First-principles data

formula & space group & case & experimental value & functional & result \\
\hline
SnC & P63mc & +1% biaxial strain in the (0001) plane & - & DFT (r2SCAN) & effective mass of electrons 0.09 m_0 \\
TiVO4 & - & sheet, +0.8% biaxial strain in its plane & - & DFT-PBEsol & density of electronic states g(E) within roughly 0.2 eV on either side of the Fermi level 0.571 states/eV per atom; spin polarisation of the electronic states near the Fermi level 99.87 %; maximum site-projected spin moment 0.765 μ_B; ΔE vs. the undeformed cell 1.689 meV atom⁻¹; mean in-plane stress (σ$_{xx}$ + σ$_{yy}$)/2 (negative in compression) 1.422 N/m \\
colquiriite LiCaAlF$_6$ & - & (0001) in-plane biaxial strain of -0.75% & unstrained LiCaAlF6 (P-31c): volume 11.63 Å³/atom (diffraction) & DFT-PBEsol & mean atomic volume 12 Å³/atom \\
Co$_3$PdB$_2$ & Fmm2, no. 42 & +3% uniaxial strain parallel to [001] & - & DFT (r2SCAN) & magnetic moment per atom 0.7 μB/atom \\
InGaNAs & R3m, no. 160 & (11$\bar{2}$0) in-plane biaxial strain of +2% & - & revPBE & computed energy band gap 0.0 eV \\
TaW$_2$Mo & P2/m, no. 10 & -1% uniaxial strain parallel to [010] & - & EAM (force field) & ΔE vs. the undeformed cell 1.680 meV atom⁻¹; σ (uniaxial, tension positive) -3.298 GPa \\
MgSnSiO$_5$ & Amm2, no. 38 & - & - & rigid-ion Morse (force field) & mean atomic volume 11 Å³/atom \\
Ga$_6$AlP$_2$As$_5$ & R3m, no. 160 & ε = +2% along [0001], all other strain components zero & - & DFT (r2SCAN) & average distance from each atom to its closest neighbor 2.429 Å; smallest first-neighbour distance of arsenic 2.447 Å; distance from arsenic to the furthest atom in its first coordination sphere 2.488 Å \\
GaSc$_3$O$_6$ & R3, no. 146 & (0001) in-plane biaxial strain of +0.5% & - & GW (G₀W₀@PBE) & computed min. direct gap 6.447 eV \\
cubic perovskite YAlO3 & Pm-3m & - & - & DFT-PBE & C$_{44}$ 146.6 GPa \\
TaSi$_2$ & Cmcm, no. 63 & - & TaSi2 (hexagonal, P6222): formation enthalpy -119.2 kJ/mol & MACE-MPA-0 (machine-learned potential) & formation energy per atom -0.4 eV atom⁻¹ \\
CdHgZnTe$_3$ & P3m1, no. 156 & - & - & PET-OMAD-S (machine-learned potential) & C$_{44}$ 13.49 GPa; Voigt-Reuss-Hill Poisson ratio ν$_{VRH}$ 0.340; polycrystalline longitudinal sound velocity 3.113 km s⁻¹; S-wave velocity of the polycrystalline material 1.533 km s⁻¹; elastic Debye temperature θ$_D$ 161.0 K \\
Zn$_3$In$_2$S$_6$ & P3m1, no. 156 & - & volume 22.29 Å³/atom (diffraction) & PBE+D3(BJ) & mean atomic volume 21 Å³/atom \\
WReO$_6$ & P4/mmm, no. 123 & +2% uniaxial strain parallel to [001] & - & PET-OMAD-S (machine-learned potential) & mean atomic volume 14 Å³/atom \\
Rh$_3$Ag$_3$Sb$_2$ & P4mm, no. 99 & - & - & DFT-PBEsol & volumetric mass density 10.91 g/cm^3; average distance from each atom to its closest neighbor 2.759 Å; unit cell dimension a 4.023 Å; c-axis lattice parameter 8.235 Å; d$_{avg}$ (Rh site to first-shell neighbours) 2.798 Å \\
4H-Ge & P63/mmc & +3% biaxial strain in the (10-10) plane & - & Tersoff (force field) & lowest Γ-point phonon frequency excluding acoustic modes (imaginary reported as negative) 74.15 1/cm \\